Relaxed structures from a DFT study of interstitial Mo in Si2CN4 (Aea2)

They can include metastable forms and reference structures, such as a clean host or a free molecule. Learned potentials proposed many of the starting structures, and made any amorphous part.

A periodic cell (C12MoN48Si24, charge -3, atomic moments summing to 0.9 μB), relaxed in HSE06:
85
Lattice="10.9346 0 0 5.4673 -6.963 -7.2743 5.4673 6.963 -7.2743" pbc="T T T"
C 10.912 0.04 -14.343
C 16.402 0.019 -14.318
N 13.649 -1.208 -11.865
N 19.243 -1.167 -11.879
C 13.593 -0.002 -11.918
C 19.111 0.033 -11.891
N 13.521 1.195 -11.925
N 18.972 1.229 -11.861
N 15.722 -3.015 -11.386
Si 13.156 -4.278 -9.702
Si 7.656 -4.155 -9.705
Si 10.414 -2.857 -9.698
Si 15.849 -2.786 -9.692
Si 11.479 2.796 -9.712
Si 16.956 2.852 -9.713
Si 8.755 4.134 -9.691
Si 14.19 4.159 -9.692
N 16.579 1.201 -9.556
C 10.93 -0.032 -9.459
C 16.356 0.025 -9.464
N 11.062 1.164 -9.46
N 10.816 -1.229 -9.428
N 16.105 -1.146 -9.346
N 11.649 -3.823 -8.953
N 14.357 -3.257 -8.951
N 8.914 -3.247 -8.95
N 17.095 -3.725 -8.949
N 7.55 3.123 -8.938
N 12.999 3.104 -8.948
N 10.27 3.771 -8.942
N 15.723 3.766 -8.938
Si 6.002 -4.086 -7.264
Si 11.469 -4.114 -7.255
Si 14.215 -2.819 -7.282
Si 8.731 -2.722 -7.285
N 8.357 -1.104 -7.298
Si 13.127 2.816 -7.256
Si 10.403 4.15 -7.272
Si 15.868 4.167 -7.276
Si 7.675 2.73 -7.232
N 5.618 -5.731 -7.054
N 13.796 -1.19 -7.122
N 11.126 -5.758 -6.99
C 13.632 -0.003 -7.041
N 13.452 1.183 -6.953
N 5.283 5.812 -7.024
N 10.725 5.799 -7.032
N 8.011 1.17 -6.707
N 7.525 -3.756 -6.531
N 12.997 -3.767 -6.515
N 10.26 -3.139 -6.529
N 15.724 -3.124 -6.517
C 8.216 -0.133 -6.473
N 6.159 3.227 -6.528
N 11.623 3.211 -6.511
N 8.886 3.8 -6.535
N 14.355 3.784 -6.514
Si 7.691 -4.103 -4.856
Si 5.919 2.757 -4.871
Si 8.715 4.169 -4.864
Si 13.18 -4.067 -4.83
Si 10.422 -2.658 -4.85
Si 5.054 -2.625 -4.84
Si 11.364 2.784 -4.838
Si 14.167 4.147 -4.839
N 5.585 -1.11 -4.669
N 10.823 -1.044 -4.658
C 6.128 0.082 -4.636
C 10.194 0.087 -4.647
Mo 8.206 0.803 -4.597
N 5.413 1.203 -4.611
N 10.601 1.331 -4.617
N 6.169 -3.806 -4.103
N 11.664 -3.676 -4.093
N 8.925 -3.191 -4.095
N 3.49 -3.119 -4.098
N 7.549 3.081 -4.15
N 12.937 3.16 -4.107
N 4.773 3.837 -4.11
C 8.225 -0.222 -2.771
N 8.071 1.069 -2.457
C 2.685 -0.027 -2.182
N 2.451 1.152 -2.18
N 2.9 -1.208 -2.096
N 8.342 -1.233 -1.996

A periodic cell (C12MoN48Si24, charge -4, atomic moments summing to 1.7 μB), relaxed in HSE06 with forces of up to 0.16 eV/Å left:
85
Lattice="10.9346 0 0 5.4673 -6.963 -7.2743 5.4673 6.963 -7.2743" pbc="T T T"
C 11.663 0.038 -14.358
C 15.728 0.143 -14.341
C 13.653 0.066 -12.352
N 13.807 -1.167 -11.866
C 19.157 0.044 -11.885
N 19.406 -1.131 -11.848
N 18.911 1.218 -11.831
N 13.511 1.139 -11.611
Si 7.661 -4.266 -9.736
Si 13.13 -4.118 -9.689
Si 10.38 -2.859 -9.671
Si 15.885 -2.839 -9.68
Si 11.466 2.808 -9.672
Si 16.922 2.837 -9.689
Si 8.71 4.218 -9.662
Si 14.211 4.157 -9.691
C 16.385 0.001 -9.489
N 16.528 1.195 -9.483
N 10.677 -1.2 -9.43
N 16.267 -1.195 -9.429
C 10.913 -0.018 -9.433
N 11.121 1.164 -9.364
N 11.628 -3.774 -8.926
N 17.092 -3.815 -8.939
N 8.877 -3.27 -8.937
N 14.356 -3.17 -8.925
N 7.512 3.139 -8.95
N 12.983 3.216 -8.931
N 10.234 3.756 -8.943
N 15.719 3.805 -8.935
Si 5.95 -4.295 -7.26
Si 11.411 -4.258 -7.256
Si 8.686 -2.927 -7.262
Si 7.654 2.758 -7.27
Si 13.173 2.898 -7.254
Si 10.37 4.208 -7.27
Si 15.999 4.277 -7.262
Si 14.191 -2.819 -7.248
N 5.419 -5.867 -7.056
N 11.141 -5.859 -7.072
C 8.132 -0.095 -7.093
N 7.975 1.095 -7.099
N 5.818 5.724 -7.062
Mo 8.243 6.48 -7.09
N 8.282 -1.286 -7.046
N 13.859 -1.15 -7.025
C 13.703 0.046 -7.039
N 13.551 1.242 -7.009
N 10.561 5.814 -7.007
N 7.477 -3.863 -6.5
N 12.935 -3.748 -6.509
N 10.22 -3.188 -6.514
N 15.704 -3.2 -6.513
N 6.126 3.072 -6.522
N 11.649 3.25 -6.532
N 8.91 3.613 -6.489
N 14.411 3.873 -6.531
Si 10.36 -2.8 -4.851
Si 11.456 2.884 -4.869
Si 8.699 4.221 -4.851
Si 14.212 4.183 -4.851
Si 7.675 -4.28 -4.811
Si 13.115 -4.107 -4.84
Si 4.933 -2.854 -4.836
Si 6.003 2.804 -4.835
C 10.918 0.038 -4.68
N 11.086 1.225 -4.715
N 5.314 -1.21 -4.612
N 10.726 -1.152 -4.632
C 5.475 -0.02 -4.586
N 5.662 1.167 -4.53
N 6.148 -3.799 -4.071
N 11.604 -3.732 -4.087
N 3.409 -3.165 -4.086
N 8.854 -3.157 -4.095
N 7.504 3.182 -4.085
N 12.951 3.275 -4.109
N 4.771 3.762 -4.084
N 10.219 3.776 -4.075
N 2.527 1.079 -2.607
C 8.225 0.023 -2.185
N 8.064 1.211 -2.215
N 8.387 -1.168 -2.148
N 2.868 -1.189 -2.033
C 2.693 0.099 -1.776

A periodic cell (C12MoN48Si24, charge +4, atomic moments summing to 1.8 μB), relaxed in HSE06 with forces of up to 0.11 eV/Å left:
85
Lattice="10.9346 0 0 5.4673 -6.963 -7.2743 5.4673 6.963 -7.2743" pbc="T T T"
C 10.986 0.054 -14.482
C 16.068 -0.006 -14.353
N 13.544 -1.312 -12.442
C 13.488 -0.1 -12.1
N 19.402 -1.1 -11.935
C 19.231 0.087 -11.859
N 13.414 1.054 -11.88
N 19.071 1.274 -11.744
Si 7.68 -4.029 -9.73
Si 10.473 -2.818 -9.656
Si 15.882 -2.731 -9.671
Si 11.492 2.787 -9.691
Si 16.974 2.861 -9.692
Si 14.2 4.122 -9.713
Si 8.814 4.209 -9.726
Si 13.194 -4.184 -9.633
N 16.189 -1.082 -9.471
N 10.843 -1.201 -9.361
C 10.941 -0.003 -9.403
C 16.513 0.071 -9.423
N 11.033 1.199 -9.398
N 16.847 1.231 -9.327
N 10.303 3.845 -8.967
N 15.723 3.759 -8.956
N 11.659 -3.844 -8.924
N 17.129 -3.69 -8.941
N 8.956 -3.245 -8.928
N 14.384 -3.144 -8.929
N 13.008 3.145 -8.947
N 7.552 3.373 -8.816
Si 11.524 -4.193 -7.254
Si 5.989 -4.06 -7.28
Si 14.203 -2.768 -7.253
Si 7.708 2.562 -7.283
Si 13.191 2.838 -7.266
Si 10.455 4.153 -7.298
Si 15.878 4.172 -7.324
N 5.505 -5.735 -7.152
Si 8.78 -2.969 -7.248
Mo 7.75 5.18 -7.22
N 5.675 5.775 -7.232
N 10.041 5.832 -7.079
N 11.097 -5.897 -7.041
N 13.81 -1.157 -6.974
C 8.18 -0.194 -7.005
C 13.651 0.035 -6.973
N 7.996 1.002 -7.016
N 8.351 -1.364 -6.941
N 13.487 1.228 -6.914
N 7.535 -3.938 -6.527
N 13.026 -3.817 -6.512
N 10.279 -3.298 -6.487
N 15.74 -3.113 -6.505
N 11.699 3.344 -6.507
N 6.347 3.414 -6.516
N 8.924 3.62 -6.516
N 14.431 3.833 -6.524
N 5.607 1.258 -4.876
Si 7.671 -4.169 -4.83
Si 13.19 -4.099 -4.825
Si 10.434 -2.794 -4.842
Si 5.001 -2.741 -4.836
Si 6.03 2.875 -4.82
Si 11.508 2.878 -4.847
Si 8.758 4.045 -4.787
Si 14.263 4.228 -4.844
N 10.713 -1.131 -4.666
C 5.504 0.065 -4.725
C 10.912 0.058 -4.685
N 11.101 1.253 -4.662
N 5.393 -1.12 -4.545
N 6.172 -3.79 -4.093
N 11.689 -3.704 -4.062
N 8.926 -3.257 -4.101
N 3.452 -3.057 -4.102
N 13.016 3.277 -4.11
N 4.834 3.842 -4.078
N 10.28 3.87 -4.086
N 7.546 3.141 -4.043
N 2.498 1.206 -2.327
C 8.255 -0.025 -2.166
C 2.645 0.054 -2.178
N 8.392 -1.22 -2.15
N 8.131 1.169 -2.113
N 2.736 -1.169 -1.898

A periodic cell (C12MoN48Si24, charge +6), relaxed in HSE06 with forces of up to 0.14 eV/Å left:
85
Lattice="10.9346 0 0 5.4673 -6.963 -7.2743 5.4673 6.963 -7.2743" pbc="T T T"
C 16.277 0.035 -14.34
C 11.431 -0.21 -14.02
N 18.887 1.133 -12.058
N 13.661 -0.992 -11.954
C 19.04 -0.039 -11.895
C 13.642 0.226 -11.87
N 19.189 -1.223 -11.695
N 13.676 1.406 -11.74
Si 13.061 -3.88 -9.775
N 16.342 -1.258 -9.756
Si 7.667 -4.276 -9.675
Si 10.327 -2.756 -9.703
Si 16.838 2.743 -9.702
Si 8.652 4.036 -9.677
Si 14.23 4.3 -9.69
Si 15.892 -2.847 -9.648
C 16.335 -0.053 -9.608
Si 11.451 2.857 -9.647
N 10.663 -1.133 -9.465
C 10.956 0.039 -9.436
N 16.342 1.137 -9.424
N 11.255 1.204 -9.356
N 11.593 -3.73 -8.99
N 8.835 -3.228 -8.954
N 14.334 -3.112 -8.967
N 17.042 -3.916 -8.936
N 7.461 2.952 -8.947
N 12.964 3.416 -8.947
N 10.157 3.739 -8.871
N 15.743 3.905 -8.923
Si 11.463 -4.144 -7.312
Si 8.704 -2.921 -7.291
Si 14.161 -2.745 -7.259
Si 7.581 2.607 -7.317
Si 13.16 2.934 -7.312
N 11.2 -5.8 -7.156
Si 5.971 -4.21 -7.239
Si 15.928 4.092 -7.224
Si 10.323 4.236 -7.244
N 13.944 -1.067 -7.081
N 8.456 -1.169 -7.037
C 13.692 0.11 -7.049
N 13.428 1.296 -6.952
N 5.861 -6.02 -6.933
N 10.413 5.86 -6.943
C 8.4 -0.025 -6.813
N 7.448 -3.754 -6.486
N 12.917 -3.683 -6.528
N 10.193 -3.258 -6.536
N 15.638 -3.316 -6.519
N 8.355 1.219 -6.52
N 6.077 2.927 -6.516
N 11.614 3.311 -6.526
N 14.374 3.921 -6.525
N 6.079 5.467 -6.548
N 8.671 3.732 -6.434
Si 7.484 4.763 -5.532
Si 11.675 2.703 -4.958
Si 13.089 -4.192 -4.881
Si 10.406 -2.917 -4.879
Si 7.649 -3.989 -4.782
Si 4.85 -2.911 -4.835
N 10.93 -1.24 -4.787
C 10.928 -0.075 -4.845
N 10.796 1.178 -4.824
Mo 9.025 2.327 -4.813
Si 5.77 2.638 -4.821
Si 14.166 4.199 -4.827
N 5.133 -1.248 -4.668
C 5.389 -0.099 -4.541
N 5.687 1.071 -4.368
N 7.348 3.403 -4.266
N 6.124 -3.751 -4.053
N 11.573 -3.849 -4.087
N 3.367 -3.287 -4.066
N 8.875 -2.962 -4.1
N 13.04 3.06 -4.096
N 10.227 3.422 -4.085
N 4.738 3.782 -4.106
N 8.276 1.486 -3.078
C 8.42 0.274 -2.679
N 8.548 -0.851 -2.365
C 2.616 -0.143 -2.162
N 2.525 1.059 -2.175
N 2.669 -1.346 -2.088

A periodic cell (C12MoN48Si24, charge -2), relaxed in HSE06:
85
Lattice="10.9346 0 0 5.4673 -6.963 -7.2743 5.4673 6.963 -7.2743" pbc="T T T"
C 11.618 -0.048 -14.326
C 16.274 0.049 -14.318
C 13.614 0.101 -12.495
N 13.594 -1.161 -12.033
N 19.337 -1.141 -11.852
C 19.16 0.049 -11.899
N 18.963 1.236 -11.888
N 13.585 1.172 -11.782
Si 7.658 -4.255 -9.694
Si 13.137 -4.136 -9.696
Si 10.383 -2.834 -9.698
Si 15.873 -2.826 -9.69
Si 11.464 2.809 -9.695
Si 16.918 2.824 -9.706
Si 14.208 4.149 -9.697
Si 8.681 4.237 -9.664
C 10.93 -0.007 -9.453
C 16.378 0 -9.5
N 16.527 1.191 -9.501
N 10.754 -1.197 -9.45
N 16.246 -1.193 -9.44
N 11.084 1.185 -9.381
N 17.066 -3.811 -8.961
N 8.877 -3.208 -8.963
N 7.516 3.1 -8.969
N 10.238 3.793 -8.958
N 11.621 -3.782 -8.94
N 14.34 -3.151 -8.948
N 12.971 3.211 -8.936
N 15.708 3.776 -8.936
Si 5.966 -4.304 -7.286
Si 11.48 -4.123 -7.265
Si 8.693 -2.891 -7.289
Si 14.228 -2.789 -7.268
Si 7.634 2.73 -7.294
Si 13.144 2.89 -7.259
Si 10.349 4.17 -7.3
Si 15.961 4.192 -7.253
N 5.496 -5.897 -7.083
N 11.249 -5.804 -7.02
N 8.383 -1.237 -7.034
N 13.923 -1.124 -7.034
C 8.255 -0.047 -7.043
C 13.689 0.057 -7.027
N 8.146 1.153 -6.999
N 13.452 1.24 -6.975
N 5.779 5.641 -6.962
N 10.361 5.874 -7.016
Mo 7.965 5.994 -7.006
N 8.799 3.812 -6.559
N 7.479 -3.813 -6.535
N 12.967 -3.7 -6.509
N 10.217 -3.229 -6.52
N 15.708 -3.234 -6.522
N 6.111 3.002 -6.534
N 11.618 3.31 -6.518
N 14.378 3.864 -6.534
Si 7.692 -4.226 -4.858
Si 4.953 -2.856 -4.853
Si 10.378 -2.795 -4.855
Si 13.143 -4.084 -4.835
Si 5.986 2.774 -4.834
Si 11.444 2.889 -4.845
Si 8.654 4.239 -4.824
Si 14.2 4.175 -4.843
N 10.758 -1.146 -4.7
C 10.912 0.049 -4.701
N 11.044 1.246 -4.694
N 5.366 -1.223 -4.645
C 5.489 -0.031 -4.58
N 5.634 1.159 -4.472
N 6.161 -3.814 -4.09
N 11.619 -3.734 -4.099
N 3.42 -3.121 -4.081
N 8.869 -3.141 -4.104
N 7.503 3.16 -4.097
N 12.958 3.225 -4.1
N 4.77 3.764 -4.099
N 10.199 3.832 -4.106
N 2.546 1.111 -2.289
C 8.228 0.014 -2.164
N 8.057 1.204 -2.161
N 8.381 -1.178 -2.127
N 2.748 -1.214 -1.931
C 2.642 0.066 -1.547

A periodic cell (C12MoN48Si24, charge -4), relaxed in HSE06:
85
Lattice="10.9346 0 0 5.4673 -6.963 -7.2743 5.4673 6.963 -7.2743" pbc="T T T"
C 11.732 -0.063 -14.303
C 15.67 0.086 -14.325
C 13.668 0.055 -12.354
C 19.124 -0.01 -11.904
N 18.858 1.161 -11.874
N 19.394 -1.18 -11.849
N 13.793 -1.119 -11.715
N 13.539 1.197 -11.728
Si 7.666 -4.264 -9.686
Si 13.11 -4.138 -9.701
Si 10.381 -2.852 -9.7
Si 15.864 -2.848 -9.689
Si 11.467 2.808 -9.699
Si 16.912 2.815 -9.697
Si 14.206 4.147 -9.687
Si 8.708 4.191 -9.685
N 10.736 -1.205 -9.498
C 10.944 -0.021 -9.501
C 16.375 -0.018 -9.482
N 16.529 1.174 -9.472
N 16.249 -1.212 -9.418
N 11.126 1.165 -9.433
N 17.072 -3.811 -8.952
N 8.864 -3.179 -8.958
N 7.504 3.112 -8.964
N 11.611 -3.774 -8.941
N 14.338 -3.195 -8.941
N 12.974 3.198 -8.934
N 10.23 3.728 -8.947
N 15.707 3.77 -8.933
Si 5.99 -4.295 -7.274
Si 11.351 -4.232 -7.266
Si 14.172 -2.863 -7.263
Si 8.699 -2.805 -7.285
Si 7.663 2.837 -7.276
Si 13.134 2.859 -7.258
Si 15.972 4.229 -7.257
Si 10.418 4.277 -7.304
N 10.857 -5.751 -7.066
N 8.314 -1.137 -7.099
N 5.607 -5.89 -7.035
N 13.846 -1.189 -7.038
C 13.663 0.003 -7.048
C 8.275 0.061 -7.049
N 13.482 1.196 -7.015
N 8.249 1.267 -6.95
N 5.753 5.673 -7.017
N 10.805 5.851 -7.043
Mo 8.252 6.34 -7.014
N 8.79 3.975 -6.572
N 12.911 -3.784 -6.528
N 7.487 -3.737 -6.522
N 15.681 -3.263 -6.533
N 10.233 -3.064 -6.531
N 6.116 3.017 -6.536
N 11.6 3.22 -6.531
N 14.386 3.813 -6.534
Si 7.687 -4.219 -4.85
Si 13.092 -4.154 -4.86
Si 4.911 -2.887 -4.865
Si 11.453 2.871 -4.854
Si 14.206 4.135 -4.854
Si 10.371 -2.782 -4.846
Si 6.008 2.766 -4.844
Si 8.682 4.29 -4.803
N 5.242 -1.224 -4.693
N 11.078 1.225 -4.658
N 10.77 -1.156 -4.55
C 5.462 -0.048 -4.613
C 10.934 0.035 -4.615
N 5.706 1.128 -4.51
N 6.157 -3.774 -4.09
N 11.59 -3.763 -4.098
N 3.405 -3.237 -4.099
N 8.86 -3.124 -4.098
N 7.513 3.174 -4.109
N 12.96 3.216 -4.097
N 4.768 3.719 -4.099
N 10.21 3.781 -4.096
N 2.567 1.114 -2.321
C 8.205 0.005 -2.169
N 8.025 1.192 -2.2
N 2.871 -1.217 -2.148
N 8.388 -1.182 -2.124
C 2.725 0.003 -1.663

A periodic cell (C12MoN48Si24, charge +4, atomic moments summing to 1.8 μB), relaxed in DD-RSH-CAM with forces of up to 0.10 eV/Å left:
85
Lattice="10.9346 0 0 5.4673 -6.963 -7.2743 5.4673 6.963 -7.2743" pbc="T T T"
C 11.008 0.049 -14.479
C 16.088 -0.009 -14.372
N 13.575 -1.285 -12.456
C 13.505 -0.072 -12.127
N 19.417 -1.107 -11.939
C 19.212 0.071 -11.882
N 13.412 1.077 -11.93
N 19.016 1.25 -11.793
Si 7.679 -4.036 -9.716
Si 10.463 -2.816 -9.656
Si 15.881 -2.738 -9.668
Si 11.498 2.794 -9.687
Si 16.958 2.858 -9.682
Si 14.205 4.137 -9.693
Si 8.806 4.185 -9.71
Si 13.187 -4.171 -9.628
N 16.178 -1.086 -9.496
C 16.493 0.065 -9.451
N 10.798 -1.189 -9.401
C 10.949 -0.003 -9.441
N 11.097 1.188 -9.442
N 16.816 1.223 -9.365
N 11.663 -3.808 -8.91
N 17.133 -3.679 -8.929
N 8.959 -3.263 -8.915
N 14.393 -3.164 -8.914
N 12.995 3.186 -8.927
N 10.285 3.805 -8.945
N 15.718 3.751 -8.932
N 7.535 3.371 -8.798
Si 11.511 -4.18 -7.251
Si 5.992 -4.053 -7.272
Si 7.703 2.569 -7.268
Si 13.189 2.835 -7.259
Si 10.462 4.144 -7.286
Si 15.876 4.165 -7.304
N 5.568 -5.746 -7.156
Si 8.785 -2.954 -7.244
Si 14.199 -2.775 -7.246
Mo 7.753 5.176 -7.215
N 5.675 5.77 -7.225
N 11.079 -5.89 -7.076
N 10.082 5.823 -7.086
N 8.4 -1.335 -6.982
N 13.842 -1.152 -6.997
C 8.199 -0.177 -7.034
C 13.662 0.031 -7.004
N 7.99 1.01 -7.042
N 13.481 1.217 -6.961
N 7.523 -3.88 -6.511
N 13.004 -3.794 -6.499
N 10.268 -3.302 -6.471
N 15.723 -3.146 -6.49
N 11.697 3.326 -6.491
N 6.344 3.409 -6.498
N 8.917 3.636 -6.508
N 14.434 3.813 -6.503
Si 7.674 -4.136 -4.826
Si 13.177 -4.106 -4.821
Si 4.986 -2.752 -4.83
Si 10.433 -2.796 -4.83
N 5.66 1.243 -4.842
Si 6.034 2.869 -4.805
Si 11.507 2.863 -4.833
Si 8.755 4.062 -4.78
Si 14.258 4.218 -4.83
N 10.712 -1.133 -4.673
C 10.921 0.047 -4.686
C 5.501 0.058 -4.721
N 11.124 1.234 -4.658
N 5.337 -1.119 -4.572
N 6.184 -3.758 -4.078
N 8.931 -3.251 -4.077
N 3.455 -3.098 -4.077
N 13.008 3.277 -4.091
N 4.821 3.81 -4.066
N 10.267 3.842 -4.077
N 11.691 -3.695 -4.044
N 7.537 3.18 -4.028
N 2.485 1.19 -2.304
N 8.435 -1.196 -2.161
C 2.648 0.047 -2.165
C 8.252 -0.012 -2.183
N 8.08 1.171 -2.143
N 2.752 -1.175 -1.883

A periodic cell (C12MoN48Si24, charge +3, atomic moments summing to 2.8 μB), relaxed in DD-RSH-CAM with forces of up to 0.11 eV/Å left:
85
Lattice="10.9346 0 0 5.4673 -6.963 -7.2743 5.4673 6.963 -7.2743" pbc="T T T"
C 11.061 -0.057 -14.359
C 16.215 0.045 -14.347
N 13.668 -1.218 -12.163
N 19.353 -1.143 -11.888
C 13.59 -0.01 -11.889
C 19.151 0.036 -11.912
N 18.952 1.215 -11.909
N 13.476 1.156 -11.802
Si 7.651 -4.114 -9.716
Si 10.393 -2.822 -9.675
Si 15.86 -2.83 -9.668
Si 11.466 2.791 -9.663
Si 16.91 2.784 -9.703
Si 8.706 4.075 -9.684
Si 14.202 4.153 -9.662
Si 13.132 -4.168 -9.638
N 16.236 -1.21 -9.486
C 16.406 -0.026 -9.494
N 16.57 1.158 -9.47
N 10.695 -1.187 -9.425
C 10.902 -0.008 -9.434
N 11.113 1.171 -9.405
N 11.62 -3.767 -8.913
N 17.088 -3.809 -8.924
N 8.895 -3.27 -8.914
N 14.355 -3.184 -8.918
N 7.49 3.129 -8.912
N 12.963 3.214 -8.918
N 15.709 3.74 -8.921
N 10.227 3.773 -8.927
Si 11.478 -4.093 -7.251
Si 8.719 -2.881 -7.252
Si 14.195 -2.773 -7.253
Si 7.626 2.666 -7.271
Si 13.155 2.852 -7.255
Si 10.41 4.15 -7.284
Si 15.911 4.076 -7.263
Si 5.98 -4.126 -7.25
N 5.658 -5.843 -7.058
N 5.767 5.674 -7.068
N 10.208 5.879 -7.057
N 11.148 -5.818 -7.048
N 8.333 -1.255 -7.024
N 13.912 -1.127 -7.032
C 8.239 -0.069 -7.013
C 13.681 0.048 -7.022
N 8.156 1.133 -6.952
N 13.451 1.225 -6.967
Mo 8.024 5.752 -7.046
N 7.499 -3.852 -6.485
N 12.962 -3.724 -6.497
N 10.211 -3.245 -6.482
N 15.689 -3.226 -6.485
N 6.16 3.092 -6.488
N 11.639 3.31 -6.494
N 8.8 3.836 -6.539
N 14.387 3.836 -6.512
Si 7.652 -4.107 -4.792
Si 13.122 -4.121 -4.834
Si 4.933 -2.828 -4.816
Si 10.394 -2.796 -4.826
Si 5.964 2.767 -4.8
Si 11.466 2.841 -4.841
Si 8.695 4.069 -4.764
Si 14.214 4.189 -4.832
N 10.721 -1.152 -4.653
C 10.921 0.027 -4.683
N 11.125 1.21 -4.67
N 5.319 -1.216 -4.573
C 5.459 -0.029 -4.582
N 5.591 1.159 -4.529
N 6.143 -3.803 -4.061
N 11.622 -3.743 -4.074
N 3.41 -3.166 -4.069
N 8.891 -3.194 -4.061
N 12.964 3.238 -4.09
N 4.771 3.773 -4.072
N 10.213 3.768 -4.078
N 7.482 3.15 -4.046
N 2.51 1.123 -2.342
C 2.658 -0.039 -2.249
N 8.444 -1.175 -2.125
C 8.223 0 -2.146
N 8.01 1.177 -2.1
N 2.764 -1.243 -1.945

A periodic cell (C12MoN48Si24, charge +2), relaxed in DD-RSH-CAM with forces of up to 0.33 eV/Å left:
85
Lattice="10.9346 0 0 5.4673 -6.963 -7.2743 5.4673 6.963 -7.2743" pbc="T T T"
C 11.118 -0.049 -14.357
C 16.203 0.06 -14.318
C 13.54 0.006 -12.307
N 13.725 -1.247 -12.171
N 19.352 -1.117 -11.882
C 19.149 0.063 -11.897
N 18.95 1.243 -11.882
N 13.423 1.13 -11.833
Si 7.644 -4.101 -9.702
Si 10.386 -2.806 -9.662
Si 15.837 -2.823 -9.667
Si 11.448 2.808 -9.654
Si 16.898 2.795 -9.683
Si 14.184 4.145 -9.668
Si 13.114 -4.162 -9.63
Si 8.694 4.122 -9.638
N 16.202 -1.2 -9.483
C 16.378 -0.016 -9.496
N 16.559 1.165 -9.47
N 10.7 -1.173 -9.423
C 10.894 0.009 -9.423
N 11.079 1.191 -9.376
N 11.605 -3.762 -8.897
N 17.073 -3.79 -8.926
N 8.886 -3.245 -8.907
N 14.337 -3.184 -8.905
N 7.475 3.151 -8.905
N 12.945 3.228 -8.905
N 10.218 3.797 -8.904
N 15.694 3.758 -8.91
Si 5.956 -4.119 -7.252
Si 7.62 2.711 -7.252
Si 10.374 4.165 -7.252
Si 11.46 -4.091 -7.232
Si 8.695 -2.864 -7.241
Si 14.177 -2.765 -7.242
Si 13.145 2.876 -7.245
Si 15.918 4.093 -7.25
N 5.623 -5.834 -7.092
N 11.147 -5.802 -7.033
N 8.326 -1.235 -7.024
N 13.896 -1.115 -7.025
C 8.215 -0.049 -7.021
C 13.673 0.064 -7.017
N 8.116 1.148 -6.969
N 13.453 1.243 -6.962
N 5.814 5.679 -7.045
N 10.217 5.892 -7.018
Mo 8.027 5.901 -6.878
N 7.464 -3.821 -6.497
N 12.943 -3.704 -6.473
N 10.192 -3.235 -6.475
N 15.663 -3.223 -6.467
N 6.131 3.075 -6.474
N 11.631 3.316 -6.481
N 8.797 3.817 -6.52
N 14.379 3.867 -6.503
Si 7.637 -4.182 -4.809
Si 13.108 -4.09 -4.805
Si 4.92 -2.826 -4.796
Si 10.359 -2.805 -4.815
Si 5.951 2.773 -4.786
Si 11.459 2.842 -4.832
Si 8.688 4.048 -4.782
Si 14.204 4.208 -4.82
C 10.911 0.022 -4.674
N 11.132 1.202 -4.663
N 5.297 -1.203 -4.591
N 10.695 -1.155 -4.643
C 5.447 -0.019 -4.564
N 5.589 1.166 -4.476
N 6.127 -3.802 -4.053
N 11.602 -3.73 -4.057
N 8.862 -3.213 -4.061
N 12.956 3.249 -4.081
N 10.197 3.742 -4.065
N 4.757 3.783 -4.059
N 3.387 -3.121 -4.037
N 7.468 3.153 -4.034
N 2.496 1.148 -2.304
C 8.209 0.001 -2.151
N 8.433 -1.174 -2.132
C 2.656 -0.008 -2.145
N 7.992 1.178 -2.107
N 2.784 -1.202 -1.824

A periodic cell (C12MoN48Si24, charge +1, atomic moments summing to 0.9 μB), relaxed in DD-RSH-CAM with forces of up to 0.13 eV/Å left:
85
Lattice="10.9346 0 0 5.4673 -6.963 -7.2743 5.4673 6.963 -7.2743" pbc="T T T"
C 11.52 0.017 -14.333
C 16.207 0.05 -14.311
C 13.475 0.037 -12.355
N 13.666 -1.239 -12.215
N 19.353 -1.107 -11.873
C 19.156 0.075 -11.891
N 18.95 1.254 -11.861
N 13.457 1.12 -11.75
Si 7.631 -4.106 -9.703
Si 10.384 -2.812 -9.655
Si 15.847 -2.822 -9.657
Si 11.455 2.811 -9.651
Si 16.9 2.809 -9.684
Si 14.187 4.15 -9.67
Si 13.122 -4.154 -9.632
Si 8.695 4.134 -9.631
N 16.206 -1.189 -9.476
C 16.375 -0.005 -9.497
N 16.554 1.178 -9.478
N 10.688 -1.172 -9.415
C 10.89 0.01 -9.412
N 11.078 1.192 -9.358
N 11.612 -3.759 -8.894
N 17.074 -3.788 -8.922
N 8.887 -3.264 -8.907
N 14.341 -3.176 -8.9
N 7.481 3.149 -8.905
N 12.951 3.23 -8.899
N 10.223 3.803 -8.907
N 15.698 3.769 -8.906
Si 7.629 2.686 -7.253
Si 5.94 -4.237 -7.245
Si 11.465 -4.107 -7.229
Si 8.678 -2.911 -7.235
Si 14.201 -2.772 -7.232
Si 13.147 2.885 -7.235
Si 15.932 4.127 -7.243
Si 10.356 4.167 -7.248
N 5.446 -5.853 -7.144
N 11.165 -5.812 -7.025
N 8.308 -1.279 -7.021
N 13.91 -1.111 -7.024
C 8.177 -0.097 -7.041
C 13.679 0.066 -7.014
N 8.053 1.096 -7.014
N 13.45 1.246 -6.957
N 5.839 5.673 -7.031
N 10.214 5.894 -7.014
Mo 7.802 5.923 -6.874
N 7.466 -3.863 -6.489
N 12.946 -3.696 -6.471
N 10.193 -3.246 -6.477
N 15.686 -3.219 -6.472
N 6.141 3.074 -6.475
N 11.634 3.339 -6.481
N 8.831 3.719 -6.506
N 14.387 3.868 -6.501
Si 7.641 -4.216 -4.806
Si 13.119 -4.078 -4.804
Si 4.935 -2.828 -4.809
Si 10.357 -2.801 -4.82
Si 5.956 2.781 -4.786
Si 11.456 2.862 -4.834
Si 8.684 4.069 -4.797
Si 14.206 4.219 -4.823
N 10.684 -1.142 -4.662
C 10.902 0.036 -4.688
N 11.124 1.216 -4.68
N 5.316 -1.2 -4.59
C 5.455 -0.015 -4.562
N 5.585 1.174 -4.476
N 11.611 -3.712 -4.057
N 8.865 -3.214 -4.062
N 12.954 3.268 -4.081
N 4.758 3.79 -4.057
N 10.197 3.771 -4.064
N 6.133 -3.799 -4.046
N 3.396 -3.105 -4.034
N 7.469 3.165 -4.032
N 2.508 1.148 -2.359
C 8.21 0.006 -2.153
N 8.421 -1.171 -2.144
C 2.65 0 -2.14
N 7.987 1.181 -2.123
N 2.775 -1.191 -1.803
